DFT-r2SCAN predicts that SrCaRu2Ge2 in P4mm has a volume of 22.0 Å³ per atom.

DFT-PBEsol predicts that W2VC2Si in Amm2 has a volume of 11.7 Å³ per atom.

DFT-r2SCAN predicts that Cd3MgO4 in Pmmm has a volume of 12.3 Å³ per atom.

DFT-r2SCAN gives Li2Ga2SeSTe2 in P1 a volume of 25.6 Å³ per atom.

vdW-DF3-opt2 predicts that Mg6SeTe5 in R3 has a volume of 32.1 Å³ per atom.

Experimentally, unstrained AgGaS2 (I-42d) has a volume of 21.30 Å³/atom (diffraction). DFT-PBEsol gives chalcopyrite AgGaS2 in I-42d (-3% biaxial strain in the (001) plane) a volume of 20.6 Å³ per atom.

vdW-DF-cx predicts that SrMg3O4 in Cmmm has a volume of 11.6 Å³ per atom.

PET-OMat-S (machine-learned potential) predicts that Mg3Ca in Pm-3m has a volume of 26.9 Å³ per atom.